compound & space group & case & method & volume [Å^3/atom] & expt. \\
\hline
Zr3S4Se2 & Cm & - & LDA & 22 & - \\
B20 rhodium germanide & - & - & HSE06 & 15 & RhGe (Pnma): volume = 15.01 Å³/atom (diffraction) \\
Pb2Y & P2_1/m & - & rev-vdW-DF2 & 30 & Pb2Y (Cmcm): volume = 27.77 Å³/atom (diffraction) \\
HfSiO4 & I41/amd & - & PET-OMAD-S (machine-learned potential) & 11 & volume = 10.73 Å³/atom (diffraction) \\
TaCu3Se3Te & R3m & - & r2SCAN & 24 & - \\
rhombohedral selenium & R-3 & at a pressure of 2 GPa & PET-MAD-S 1.6+D3(BJ) (machine-learned potential) & 25 & Se (R-3) at ambient pressure: volume = 27.51 Å³/atom (diffraction) \\
TaRuBi & F-43m & - & PBEsol & 20 & - \\
Cs3Cd2Cl7 & I4/mmm & - & r2SCAN & 32 & - \\
Zn2ZrHf & Fm-3m & - & vdW-DF-cx & 18 & - \\
CuAu-I ordered GaInAs2 & - & uniaxially strained by +3% along [001] & PBEsol & 26 & - \\
SiC & Pnnm & at 9 GPa & PBEsol & 10 & SiC (51-layer polytype, R3m) at ambient pressure: volume = 10.34 Å³/atom (diffraction) \\
Cu2NiIr & Pmm2 & - & PET-OMat-S (machine-learned potential) & 12 & - \\
VZr2B4 & Immm & - & PET-OMAD-S (machine-learned potential) & 11 & - \\
rhombohedral KNbO3 & R3m & -1% biaxial strain in the (11-20) plane & AM05 & 13 & unstrained KNbO3 (P4mm): volume = 12.98 Å³/atom (diffraction) \\
SnSi2 & I4_1/amd & +1.6% (110) biaxial strain & AM05 & 25 & - \\
Zn2PdRu & Fm-3m & - & SCAN & 13 & - \\